At the PBEsol level, AgCoNi2 in Imm2 shows a crystallographic density Dx of 9.808 g/cm^3, a nearest-neighbor distance averaged over all atoms of 2.482 Å, a unit-cell parameter a of 2.593 Å, a unit-cell parameter b of 8.342 Å, a cell length c of 4.448 Å and a mean distance between the silver site and the 12 closest atoms of 2.587 Å.

At the PBEsol level, Ni6InGaN in P4/nmm shows a formation energy of -0.25 eV atom⁻¹.

According to TASK, Mg2YSbO6 in R3 (remark: doubtful) has a hole effective mass (harmonic mean over directions) of 4.104 m_e.

At the TM level, ZrNiPdSi2 in I-4m2 shows a density of electronic states g(E) within roughly 0.2 eV on either side of the Fermi level of 0.614 states/eV per atom.

At the r²SCAN+rVV10 level, TeOBr4 in I4/m shows a theoretical band-gap energy of 0.39 eV.

At the HSE06+D3 level, CH3F in P21/c shows a theoretical band-gap energy of 8.96 eV.

At the PBEsol level, Ga3AlN2Sb2 in Pm shows a R(589 nm) of 49.21 %, an index of refraction at 589 nm of 2.512, a k at 589 nm of 2.729, an index of refraction at 193 nm of 1.157 and a k at 193 nm of 2.060.

According to HSE06, W2MoCo3 in Pmm2 (+2.4% biaxial strain in the (010) plane) (remark: doubtful) has a strain energy of 15.17 meV atom⁻¹.

When NiWO4 (P2/c) is measured, the ordered moment is 2.25 μB (for Ni, by neutron diffraction, on a single crystal). At the r2SCAN level, NiWO4 in P2/c (+2% biaxial strain in the (010) plane, other dimensions held) shows a largest single-site spin moment (m_max) of 1.683 μB, a median photon energy of the optical transitions of 5.725 eV, a strain energy of 9.710 meV atom⁻¹ and an avg. in-plane stress (+ = tension) of 7.436 GPa.

According to rev-vdW-DF2, ZrO5 in Cmcm has a formation energy of -1.22 eV atom⁻¹.

According to r2SCAN, Be2CuAlTe4 in I-42m has a cell volume per atom of 25.0 A^3/atom.

At the LDA level, PtCo3Ni in R3m (+1.5% axial strain in the [010] direction) shows a magnetization M of 1.18 μ_B/atom.

At the r2SCAN level, Mn2AlSi in I4/mmm (↑↓↑↓ spin stacking of (001) planes) shows a magnetization M of 0.00 μ_B/atom.

At the PBEsol level, Y2Au3Si in Pmm2 (+1.5% equibiaxial strain in (100), other strain components zero) shows a density of electronic states g(E) within roughly 0.2 eV on either side of the Fermi level of 0.474 states/eV per atom and an avg. in-plane stress (+ = tension) of 4.624 GPa.

According to PBEsol, ordered Sn0.5Ge0.1875Si0.3125 in Pm has a cell volume per atom of 27.2 A^3/atom.

According to PBEsol, Ag2Co8Ni in C2/m (with the lattice vectors of Rh2Co8Ni) has a magnetization M of 1.23 μ_B/atom.

At the MACE-MPA-0 (machine-learned potential) level, LaCrCl2F4 in I4/mmm (+2% biaxial strain parallel to (001)) shows a strain energy of 10.04 meV atom⁻¹ and an avg. in-plane stress (+ = tension) of 3.180 GPa.

According to SevenNet-l3i5+D3(BJ) (machine-learned potential), NaAlTiSe4 in I-4 has a lowest optical-branch frequency at the BZ center (negative for an imaginary mode) of 46.82 cm⁻¹.

According to WC, Na2MgSnCl6 in R3 has a cell volume per atom of 25.0 A^3/atom.

According to rVV10, C28F14O6 in P21/c (remark: without LO-TO splitting) has a maximum zone-center phonon frequency (no LO-TO splitting) of 1749 cm⁻¹.

At the LDA level, Mg2HgBN3 in I4/mmm shows a density of electronic states g(E) within roughly 0.4 eV on either side of the Fermi level of 0.164 states/eV per atom.

According to EAM (force field), W3Au in Pm-3n (-0.8% axial strain in the [111] direction) has a strain energy of 0.970 meV atom⁻¹ and a uniaxial tensile stress (negative in compression) of -2.272 GPa.

At the vdW-DF2 level, germanium carbide in Imm2 shows a theoretical band-gap energy of 0.00 eV.

At the PET-OMAD-S (machine-learned potential) level, Cu2BiScSe4 in Amm2 (remark: without LO-TO splitting) shows a maximum zone-center phonon frequency (no LO-TO splitting) of 296 cm⁻¹.

According to HSE06+D3, C5H5Cl3Zr in P21/m (at a pressure of 1.5 GPa) has a cell volume per atom of 13.9 A^3/atom.

At the r2SCAN level, La2IrO5 in I4/m (-1.6% biaxial strain parallel to (100)) shows a density of electronic states g(E) within roughly 0.4 eV on either side of the Fermi level of 0.579 states/eV per atom, a strain energy of 5.939 meV atom⁻¹ and an avg. in-plane stress (+ = tension) of -4.036 GPa.

At the PBEsol level, CsFeF6 in R-3 (remark: doubtful) shows an electron band mass of 5.07 m_e.

At the PBEsol level, GaSc2N3 in Imm2 shows an electron band mass of 0.69 m_e.

According to PBEsol, K2NaGeOF5 in I4mm (+2.25% biaxial strain parallel to (110)) has a cell volume per atom of 14.5 A^3/atom.

In the lab, Na2Al2As3 (P21/c) shows a = 13.114, b = 6.71, c = 14.448 Å (diffraction structure determination, on the paper's own axes). At the HSE06 level, Na2Al2As3 in P21/c (+2.4% biaxial strain parallel to (010)) shows a unit-cell parameter a of 13.44 Å, a unit-cell parameter b of 6.657 Å, a cell length c of 14.82 Å, a crystallographic density Dx of 3.254 g/cm^3, a nearest-neighbor distance averaged over all atoms of 2.621 Å and a shortest Al nearest-neighbour distance of 2.447 Å.

At the HSE06 level, Mg2SnSiAs4 in I-4 shows a theoretical smallest direct gap of 1.911 eV and a median photon energy of the optical transitions of 4.768 eV.

At the PET-OMat-S (machine-learned potential) level, Ba5SnS6 in C2/m shows a formation energy of -1.79 eV atom⁻¹.